Computed values

Q: What does r²SCAN give for CaSn2P2 (P-3m1)?
A: The volume is 26.4 Å³ per atom.

Task: estimate the r²SCAN result for Ti4V3C2N5 (R-3m).
Answer: volume 9.2 Å³ per atom

Q: What does r2SCAN+U give for Li2Mn2O5 (C2/m)?
A: The volume is 9.4 Å³ per atom.

Task: estimate the r2SCAN+D4 result for CuIrTe2 (P3m1).
Answer: volume 22.7 Å³ per atom

Q: What does PBE give for Cs4OI2 (I4/mmm)?
A: The volume is 49.4 Å³ per atom.

Task: estimate the r2SCAN+rVV10 result for TaIn8S (P-3m1).
Answer: volume 24.2 Å³ per atom

Task: estimate the r²SCAN result for Cs2MgI3Br (Immm).
Answer: volume 43.7 Å³ per atom

Task: estimate the r²SCAN result for HgI2 (I-43m).
Answer: volume 56.5 Å³ per atom
In experiments on HgI2 (P42/nmc), the volume is 39.67 Å³/atom (200 K, diffraction).

Q: What does PBE give for Ce2MoTcSi2 (P-4m2)?
A: The volume is 20.8 Å³ per atom.

Task: estimate the r²SCAN result for BaCu2S2 (Pnma).
Answer: volume 19.2 Å³ per atom
Measurements on it find a volume of 19.67 Å³/atom (diffraction).

Task: estimate the r2SCAN+rVV10 result for Cs2WZn2As4 (P4_2/mcm).
Answer: volume 27.9 Å³ per atom

Task: estimate the PBE result for CoOs4Ir4 (I4/mmm).
Answer: volume 14.0 Å³ per atom

Task: estimate the r²SCAN result for Li5Mn6N6 (C2/m).
Answer: volume 11.1 Å³ per atom

Task: estimate the r2SCAN+U+rVV10 result for RbV2Br7 (I4_1/amd).
Answer: volume 28.2 Å³ per atom

Q: What does r2SCAN+U+rVV10 give for Mn2GeO5 (Cc)?
A: The volume is 10.1 Å³ per atom.

Q: What does r²SCAN give for SrScCl5 (I4/mmm)?
A: The volume is 33.3 Å³ per atom.

Q: What does r2SCAN+rVV10 give for K2Ag4Se3 (C2/m)?
A: The volume is 24.4 Å³ per atom.
In the lab, it shows a volume of 24.69 Å³/atom (diffraction).

Q: What does r2SCAN+U+rVV10 give for LiMnSi2O6 (Cmc2_1)?
A: The volume is 10.8 Å³ per atom.

Q: What does PBE give for Tl3BO3 (P63/m)?
A: The volume is 21.5 Å³ per atom.
Experiment gives it a volume of 20.09 Å³/atom (diffraction).

Q: What does HSEsol give for Tl2MgSiTe4 (I-42m)?
A: The volume is 30.4 Å³ per atom.

Q: What does HSEsol give for vacancy-ordered double perovskite Cs2TeCl6 (Fm-3m)?
A: The volume is 32.0 Å³ per atom.
Experimentally, it has a volume of 31.65 Å³/atom (diffraction).

Task: estimate the r2SCANh result for ZnBe2MoN4 (I-42m).
Answer: volume 9.8 Å³ per atom

Q: What does r2SCAN+U give for CaCoMnO5 (P-1)?
A: The volume is 11.4 Å³ per atom.

Task: estimate the r2SCAN+rVV10 result for Ga4B9N9S4 (R-3m).
Answer: volume 13.4 Å³ per atom

Q: What does r²SCAN give for Ba2Pt3Zn14 (R-3m)?
A: The volume is 17.5 Å³ per atom.

Q: What does r²SCAN give for Os2SiO4(PO4)2 (C2/c)?
A: The volume is 13.7 Å³ per atom.

Q: What does r²SCAN give for LiAg3Bi2O6 (C2)?
A: The volume is 15.7 Å³ per atom.

Task: estimate the r2SCAN+rVV10 result for RbAg2VS4 (I-42m).
Answer: volume 23.5 Å³ per atom

Task: estimate the r2SCAN+rVV10 result for CsAu3S2 (P-3m1).
Answer: volume 27.8 Å³ per atom
Measurements on CsAu3S2 (P-3m1) find a volume of 28.11 Å³/atom (diffraction).

Q: What does r²SCAN give for Li2Ge2O5 (Ccc2)?
A: The volume is 12.5 Å³ per atom.

Task: estimate the r2SCAN+rVV10 result for Bi(N3)3 (P-1).
Answer: volume 13.4 Å³ per atom

Q: What does r²SCAN give for YPt5 (P63mc)?
A: The volume is 17.6 Å³ per atom.